At the HSE06+D3 level, P4O6 in P2_1/m, monoclinic shows a V/N of 14.9 Å³ per atom. Experiment gives P4O6 (P21/m) a volume of 16.60 Å³/atom (diffraction).
At the DFT-HSE06 level, Föppl-structure Li2O2 shows a calculated minimum direct band gap of 4.40 eV. When Li2O2 (P63/mmc) is measured, the optical gap is 3.0 eV (powder, 295 K, UV/Vis diffuse reflectance).
At the HSE06 with spin-orbit coupling where it matters, at 300 K level, Mg2SnO4 in Pbam, orthorhombic shows an n-type DOS effective mass md* at the HSE06 level of 0.33 m₀.
According to DFT-r2SCAN, LaRu2AsN in Cmcm, orthorhombic has a V/N of 16.2 Å³ per atom.
According to r2SCAN+rVV10, W3MoSe8 in P-6m2, hexagonal has a heat of formation of -0.65 eV atom⁻¹.
At the r2SCAN+rVV10 level, the DyFeB (001) surface in P4/nmm, tetragonal shows a surface energy per unit area of 0.92 J m-2.
According to DFT-r2SCAN, TiAg3 in P4/nmm, tetragonal has a bulk modulus B0 of 108 GPa.
According to r2SCAN+U (on a learned potential's structures, which DFT didn't relax again where its forces were small, with any size correction from that potential's own relaxations), RbCrF4 in P4/mbm, tetragonal (ion: F, by: vacancy, directions: 1) (remark: here with no correction for the supercell's size) has a V_F hopping barrier E_mig for the easiest percolating pathway of 0.399 eV.
According to DFT-r2SCAN, LiIrO4 in P2_1/c, monoclinic has a bulk modulus B0 of 89 GPa.
At the DFT-r2SCAN level, the point defect O_i in Zr5N6 in C2/m, monoclinic shows an Eb of one added O atom of 1.17 eV, a relaxation volume of one O interstitial of 13.0 Å³ and a total magnetic moment of the cell with one extra O atom relative to the pristine cell of 0.00 μ_B.
At the DFT-r2SCAN level, Ca10Rh4O in P-1 (no spin) shows a V/N of 25.3 Å³ per atom.
According to DFT-r2SCAN, the (101) surface of ZrTiIr in Imma has a surface energy per unit area of 2.36 J m-2.
At the DFT-r2SCAN level, YFeSi2 in Cmcm, orthorhombic shows a heat of formation of -0.60 eV atom⁻¹.
At the DFT-r2SCAN level, the MgCd2Se2S (010) surface in Cmc2_1, orthorhombic shows a surface energy per unit area of 0.42 J m-2.
At the DFT-r2SCAN level, Al48TiGe11O96 in C2/m, monoclinic shows a heat of formation of -2.98 eV atom⁻¹.
At the DFT-r2SCAN level, HfNb5B6 in C2/m, monoclinic shows a V/N of 12.5 Å³ per atom.
At the DFT-r2SCAN level, a neutral O vacancy in BaSr3Ti4O12 in P4/mmm shows a vacancy-induced change in total magnetic moment of 0.00 μ_B.
According to DFT-r2SCAN, ScZr15Si16 in Cm has a V/N of 17.7 Å³ per atom.
According to DFT-HSE06, SrAg2GeSe4 in I222 has a calculated minimum direct band gap of 0.76 eV and a calculated band gap with SOC of 0.73 eV.
At the DFT-r2SCAN level, the La3In4Ge (101) surface in I4/mcm, tetragonal (remark: on (101), N next to La, H to In and La) shows a dissociation barrier of adsorbed NH3 (r2SCAN) of 0.82 eV and a r2SCAN transition-state energy for NH3 dissociation of -0.109 eV.
According to DFT-r2SCAN, DyPdCu4 in F-43m, cubic has an average vacancy-set energy of 1.31 eV.
At the r2SCAN+rVV10 level, GeSeS in I2_12_12_1, orthorhombic shows a heat of formation of -0.35 eV atom⁻¹.
According to DFT-r2SCAN, ZrPt5As in P4/mmm (remark: with spin-orbit coupling) has a ΔE vs. competing phases of 45 meV per atom.
According to DFT-r2SCAN, W23TcN48 in C222, orthorhombic has a V/N of 20.7 Å³ per atom.
According to an independent-particle absorption spectrum (r2SCAN+rVV10, shifted to HSE06's gap), Rb2LiPO4 in Cmc2_1, orthorhombic (gap: HSE06, wavelength: 589, thickness: 500) has a calculated optical absorption edge minus bandgap of 1.37 eV, a 589 nm refractive index of 1.59 and a birefringence Δn at 589 nm of 0.008.
At the DFT-r2SCAN level, CsCl-type YAl shows a magnetic moment of 0.00 μB per atom.
According to DFT-r2SCAN, the WNi (11-1) surface in P2_1/m, monoclinic (NM calculation) has an E_vac − EF of 4.78 eV.
At the rev-vdW-DF2 level, CdI2-type SiS2 shows a V/N of 18.2 Å³ per atom. Experimentally, SiS2 (I-42d) has a volume of 21.34 Å³/atom (diffraction).
At the DFT-r2SCAN level, Cs3Mo2N5 in I41 shows a V/N of 23.0 Å³ per atom.
According to DFT-r2SCAN, weberite-type Ho3TaO7 (remark: 4f moments left out) has a magnetic moment of 0.00 μB per atom.
According to DFT-r2SCAN, the MgAg2Cd (110) surface in Fm-3m, cubic has a surface energy per unit area of 0.91 J m-2.
At the DFT-HSE06 level, K2NaInSb2 in Cmce, orthorhombic shows a calculated minimum direct band gap of 1.19 eV, a calculated band gap with SOC of 1.02 eV, a density ρ of 3.72 g/cm3 and a ΔE vs. competing phases of -60 meV per atom. In experiments on K2NaInSb2 (phase not stated), the density is 3.784 g/cm³ (calculated from X-ray cell).